DFT results

| Formula | Space group | System | measured | Functional | Remark | Result |
|---|---|---|---|---|---|---|
| B2 YMg | Pm-3m | - | - | MACE-MPA-0 (machine-learned potential) | without LO-TO splitting | highest optical phonon frequency at Γ 209 cm^-1 |
| fluorite CdF2 | - | - | highest zone-centre phonon = 315 cm⁻¹ (300 K, Raman scattering) | PBEsol+D3 | without LO-TO splitting | highest optical phonon frequency at Γ 306 cm^-1 |
| HgGaO2 | P63/mmc | - | - | PBEsol | without LO-TO splitting | highest optical phonon frequency at Γ 574 cm^-1 |
| AlBNP | P3m1 | biaxial ε_∥ = +0.8%, (0001) plane | - | PET-MAD-S 1.6 (machine-learned potential) | - | E(ε) − E(0) 1.867 meV atom⁻¹; average in-plane stress (σ_xx + σ_yy)/2 (tensile > 0) 3.217 GPa |